tetragonal LiMnO2 (I41/amd): theory against experiment

### Formation energy
| source | value | notes |
|---|---|---|
| r2SCAN+U | -2.16 eV/atom | calculated |
| r2SCANh | -2.198 eV/atom | calculated |
| HSE06 | -2.04 eV/atom | calculated |
| r²SCAN | -2.186 eV/atom | calculated |
| lab | -836.3 kJ/mol, or -2.167 eV per atom | formation enthalpy |

### Volume
| source | value | notes |
|---|---|---|
| r2SCAN+U | 9.24 Å³/atom | calculated |
| r2SCANh | 9.11 Å³/atom | calculated |
| HSE06 | 9.2 Å³/atom | calculated |
| r²SCAN | 9.16 Å³/atom | calculated |
| lab | 9.22 Å³/atom | diffraction |